Computed values

compound  symmetry  case  method  remark  calculated smallest direct gap [eV]  observed
Ge5Si7  P3m1, No. 156  +1% [1-100] uniaxial strain  GGA-PBE  doubtful: the gap is so narrow that the bands may be crossed or inverted  0.317  -
Tl2BiSbSe4  C2/m  +2% biaxial strain in the (010) plane  HSEsol  doubtful: the gap is so narrow that the bands may be crossed or inverted  0.043  -
HfGeSi4N8  R3m  -  HSE06@PBE  -  2.896  -
SrBaTi2O6  P4/mmm, No. 123  with the lattice vectors of SrBaHf2O6  HSE  -  2.869  SrBaTi2O6 (alloy, Pm-3m): smallest direct gap = 3.96 eV (film, optical transmittance)
YAlO3  R-3c, No. 167  (0001)-plane biaxial strain: -2%  rSCAN  -  5.790  -
BiSbTe3  R3m, No. 160  -  r2SCAN0  -  0.903  -
Si6C  R3m, No. 160  -  GFN1-xTB (tight binding)  doubtful: the gap is so narrow that the bands may be crossed or inverted  0.049  -
Cu2Sc2S3Se  C2, No. 5  -2% [100] uniaxial strain  PBE0  -  3.039  -
Pb2AsTaO6  Amm2  +1% uniaxial strain along [001]  HSE06@PBE  -  2.432  -
AuAsSn2O6  Pmm2, No. 25  -  GGA-PBEsol  -  0.635  -
SrPbO3  I4/mcm, No. 140  with the lattice vectors of BaPbO3  HSE06@PBE  -  0.381  unstrained SrPbO3 (Pnma): band gap = 1.76 eV (optical)
Sc4HfZrO10  Amm2, No. 38  (001)-plane biaxial strain: -1.5%  GGA-PBE  -  4.628  -